{"formula": "Al", "sg": "P6/mmm", "xc": "r2SCAN", "cell volume per atom [Å³/atom]": 18, "experiment": "Al (Fm-3m): volume = 16.41 Å³/atom (diffraction)"}
{"formula": "monoclinic AuAg2RbS2", "sg": "#12", "case": "C2/m atomic arrangement with 33% mixed pairs", "xc": "MACE-MPA-0 (machine-learned potential)", "cell volume per atom [Å³/atom]": 31}